First-principles data

Formula; Symmetry; Case; experiment; Theory; V/N [Å^3/atom]
GaAlNP; P3m1; -; -; PBE+D3(BJ); 15.2
Si1 Sn1; R3m, No. 160; -; -; GFN1-xTB (tight binding); 27.5
weberite-type Y3TaO7; C222_1, No. 20; -; volume 13.17 Å³/atom (diffraction); GGA-PBE; 13.5
Ga1 O6 Pb2 V1; P4/mmm, No. 123; at 12 gigapascals; -; GGA-PBEsol; 11.2
Ge1 O8 Si2 Sn1; Pm, No. 6; at 2.5 gigapascals; -; MACE-MPA-0 (machine-learned potential); 9.4
cubic perovskite CaSnO3; Pm-3m, No. 221; -; volume 12.28 Å³/atom (diffraction); RPBE; 14.0
Cd1 Pb3 S2 Te2; P4/mmm, No. 123; -; -; GGA-PBE; 30.0
C2 N3 Nb4 V1; P-6m2, No. 187; -; -; r²SCAN; 10.9
Ge1 Pd1 Pt1 Si1; Pm, No. 6; +1.5% isotropic strain within the (001) plane; -; GGA-PBEsol; 15.6
RuAg3; Cmmm; -; -; GGA-PBEsol; 15.9
Ge3 Sn1; R3m, No. 160; -; -; GFN1-xTB (tight binding); 26.2
CuPt-ordered InGaAs2; R3m; -; -; TPSS; 26.3
AgBiTa4O12; P-1; -; -; SevenNet-0 (machine-learned potential); 18.6
Hg4 S1 Se1 Te2; P4/mmm, No. 123; -; -; GGA-PBEsol; 24.6
Cu1 I4 Na3; R-3m, No. 166; at 2 gigapascals; -; PBEsol+U; 27.6
Mg1 O6 Zn5; P-4m2, No. 115; +0.75% [100] uniaxial strain; -; GGA-PBE; 12.4